Computed values

DFT (r2SCAN) predicts that neutral antisite Mg on the Se sublattice (Mg_Se) in a sheet of CaMgP2Se6 (periodic cell with 30 atoms) (remark: doubtful) has an EA of 4.35 eV.
DFT (PBEsol) predicts that CdHg6SeTe6 (Imm2) has a K_0 of 43 GPa.
hybrid DFT (HSE06) gives a neutral Cu-on-Al antisite (14-fold site) in YbCu4Al8 (Immm) (26-atom cell, from the pure elements) (remark: doubtful: it includes the strain energy of another functional's geometry) a ΔE_f of -0.19 eV.
DFT (PBEsol) gives the (110) surface of Ir3CoSi2 (Pmc21) (3.5 Å film) a density of states N(E) averaged over approximately E_F ± 0.2 eV of 1.333 states/eV per atom, an electron spin polarization in an energy window around E_F of -28.24 % and a max. atomic spin moment m_s of 1.611 μ_B.
PBEsol+DMFT predicts that the (100) surface of tetragonal HoNi2Ge2 (I4/mmm) (4.0 Å thick film) (remark: not the ground state) has a maximum long-time d-shell magnetic moment in the paramagnetic phase of 0.062 μ_B, a maximum equal-time d-shell moment of 0.990 μ_B and a mass enhancement m*/m of 1.140.
DFT (r2SCAN) gives a vanadium dopant on a Nb site in tetragonal NbCoAl (I4mm) (substituted fraction x = 1/9) a substitution energy E_sub of 0.18 eV.
DFT (r2SCAN) predicts that an Ag dopant on a Rh site (Ag_Rh) in tetragonal Ru2RhAl3 (P4/mmm) (substituted fraction x = 1/4) has an a of 2.999 Å, a c-axis lattice parameter of 8.958 Å, an avg. dopant–NN distance (8 neighbors) of 2.704 Å and a relative change in mean atomic volume of 1.478 %.
DFT (LDA) gives a free-standing 2D crystal of rhombohedral Bi2Se2Te (R3m) (3 ML) (remark: doubtful) a valence band maximum below the vacuum level of 4.72 eV.
EAM (force field) predicts that hexagonal Pt2Pd7 (P-62m) has a cell volume per atom of 15.0 Å³/atom.
r2SCAN+D3(BJ) predicts that Cu2HfS3 (P21/m) has a reciprocal of the direction-averaged inverse hole effective mass of 0.536 m_e.
r2SCAN+rVV10+SOC predicts that Pb substituting for Si in La2PdSi3 (P6/mmm) (1 in 12) has a density of states N(E) averaged over approximately E_F ± 0.4 eV of 0.410 states/eV per atom.
hybrid DFT (HSE06) predicts that orthorhombic NbFeP (Pnma) has a cell volume per atom of 12.3 Å³/atom.
rVV10 predicts that a Sb dopant on a Sn site (Sb_Sn) (site 2 of 2) in monoclinic ZrTaSn2S8 (P2/m) (substituted fraction x = 1/4) has a substitution energy E_sub of 0.96 eV.
MACE-MPA-0 (machine-learned potential) gives CsIO3 (Pmn21) a cell volume per atom of 22.1 Å³/atom. In experiments on CsIO3 (R3m), the volume is 20.37 Å³/atom (296 K, diffraction).
PET-MAD-S 1.6+D3(BJ) (machine-learned potential) predicts that orthorhombic YNbIr2Sb2 (Pmn21) has a cell volume per atom of 21.4 Å³/atom.
mBEEF gives a neutral Au monovacancy (V_Au) (site 2 of 2) in orthorhombic Au2Ag (Pnma) (in the gold-rich limit, using a cell of 24 atoms) (remark: doubtful: it includes the strain energy of another functional's geometry) a ΔE_f of 0.57 eV.
DFT (r2SCAN) gives C substituting for N (site 2 of 3) in YWN3 (Pm) (1 in 21) a total magnetization of the cell of 1 μ_B and a max. atomic spin moment m_s of 0.361 μ_B.
HISS predicts that the (110) surface of FeSi2 (P4/mmm) (9.5 Å film) (remark: doubtful: it includes the strain energy of another functional's geometry) has a surface energy γ of 2.36 J/m2.
DFT (r2SCAN) gives the (100) surface of tetragonal MgHg2Zn2Se5 (I-4m2) (6.2 Å thick film) a valence band maximum below the vacuum level of 5.62 eV.
DFT (r2SCAN) gives hexagonal HfPdNiAl (P63mc) an a of 4.160 Å and a c-axis lattice parameter of 8.299 Å.
DFT (LDA) predicts that the (110) surface of orthorhombic Ca4AuSnN2 (Amm2) (7.1 Å thick film) has a density of states N(E) averaged over approximately E_F ± 0.2 eV of 0.429 states/eV per atom.
DFT (PBEsol) gives a Na dopant on a Sr site (Na_Sr) (6-fold site) in monoclinic Sr3Ga2As4 (C2/c) (substituted fraction x = 1/12) a substitution energy E_sub of 1.86 eV.
hybrid DFT (HSE06) predicts that the (110) surface of cubic YScIrZn (F-43m) (7.1 Å thick film) (remark: doubtful: it includes the strain energy of another functional's geometry) has a surface energy γ of 1.26 J/m2.
HSE12s gives the (11-20) surface of trigonal NaRhS2 (P-3m1) (10.8 Å thick film) a theoretical lowest direct band-gap energy E_dir of 1.482 eV.
DFT (r2SCAN) predicts that CrGaAl2 (I4/mmm) has an a of 3.791 Å and a c-axis lattice parameter of 8.142 Å.
r2SCAN+SOC gives the (100) surface of tetragonal Zr3TiN4 (I4/mmm) (11.2 Å thick film) a work function of 2.24 eV.
r2SCAN+D3(BJ) predicts that a free-standing 2D crystal of orthorhombic CaO4Cl2 (Ccce) (2 ML) has an average electron effective mass of 0.69 m_e.
r2SCAN+SOC gives a Nb dopant on a W site (Nb_W) (next to 6 V and 2 W) in cubic V3W5 (Im-3m) (substituted fraction x = 1/20) a substitution energy E_sub of 0.29 eV.
HISS gives the (10-10) surface of trigonal Cs3F2Cl (P-3m1) (7.6 Å thick film) a theoretical lowest direct band-gap energy E_dir of 6.223 eV.
DFT (LDA) gives tetragonal CaBe2N2 (I4/mcm) a theoretical energy gap of 2.32 eV.
rev-vdW-DF2 predicts that tetragonal Nb2Te (P4/nmm) has a density of states N(E) averaged over approximately E_F ± 0.2 eV of 0.760 states/eV per atom.
MACE-MPA-0 (machine-learned potential) gives Bi substituting for Pb (site 1 of 3) in Pb5SnTe6 (P-3m1) (1 in 15) a substitution energy E_sub of 0.40 eV.